Calculated properties

At the MVS level, Cr2CoAl3 (space group P4/mmm) (remark: not the ground state) shows an average DOS within approximately ±0.2 eV of the Fermi level of 0.613 states/eV per atom, a spin polarization ratio near the Fermi energy of -22.69 % and a maximum atom-resolved spin moment of 3.067 μB. According to PET-MAD-S 1.6 (machine-learned potential), Zr3VN2 (space group Amm2) has an average volume per atom of 14.6 Å³/atom. According to DFT (PBEsol), Ag2ZnSiS2Se2 (space group Fmm2) has a formation enthalpy of -0.40 eV/atom. According to DFT (r2SCAN), Mg7In (space group Fm-3m) has an average volume per atom of 22.6 Å³/atom. According to DFT (r2SCAN), AlB4N5 (space group I-4m2) (+2% axial strain along [110] at fixed cross-section) has a strain energy Es of 4.894 meV/atom and a uniaxial stress (tension positive) of 12.32 GPa. According to DFT (r2SCAN), Cs5CuO2Te (space group P4/mmm) (at 1 GPa) has a min. optical phonon freq. at Γ (imag. as negative) of 34.65 cm⁻¹. At the DFT (r2SCAN) level, Mg2Hg3Te5 (space group I-4m2) shows a min. optical phonon freq. at Γ (imag. as negative) of 18.88 cm⁻¹. At the PET-OMat-S (machine-learned potential) level, HfZrNi4Cu6 (space group Immm) shows a transverse acoustic velocity vT in polycrystalline form of 2.610 km/s and a θD from elastic constants of 366.8 K. At the DFT (LDA) level, AlSb (space group F-43m) (biaxial ε∥ = +0.8%, (110) plane) shows a computed direct band gap of 1.363 eV. In experiments on unstrained AlSb (F-43m), the smallest direct gap is 2.22 eV (300 K, optical). According to optB88-vdW, CaAg3Si2 (space group Cmmm) has an average DOS within approximately ±0.2 eV of the Fermi level of 0.334 states/eV per atom. At the PET-MAD-S 1.6 (machine-learned potential) level, Ti7Ir (space group Pm-3) (remark: doubtful: the cell is unstable against strain in DFT) shows an isotropic shear modulus μ (Hill approximation) of 7.09 GPa, a Hill-averaged Young's modulus of 20.88 GPa, a single-crystal elastic constant C11 of 164.8 GPa, a single-crystal elastic constant C12 of 105.6 GPa, a single-crystal elastic constant C44 of 1.05 GPa and a polycrystalline Poisson's ratio ν (Hill average) of 0.472. At the HLE17 level, wurtzite-derived Mg2SbN3 shows a computed E_gap of 1.97 eV. According to DFT (LDA), ZrTe (space group P4/nmm) (biaxial ε∥ = -2.4%, (001) plane) has an average volume per atom of 22.8 Å³/atom. In the lab, unstrained ZrTe (P-6m2) shows a volume of 23.63 Å³/atom (diffraction). At the PET-MAD-S 1.6 (machine-learned potential) level, V2Al3 (space group P4/m) shows a min. optical phonon freq. at Γ (imag. as negative) of 150.6 cm⁻¹. According to DFT (PBEsol), Ag2PbSTe2 (space group Cmc2_1) has a computed E_gap of 0.00 eV. According to hybrid DFT (HSE06), T′-La2CuO4 (space group I4/mmm) (-1.5% biaxial strain in the (100) plane) (remark: without LO-TO splitting) has a highest optical phonon frequency at Γ of 512 cm⁻¹. As measured, unstrained La2CuO4 (Cmce) has a highest zone-centre phonon of 684 cm⁻¹ (10 K, infrared reflectance with Kramers-Kronig analysis).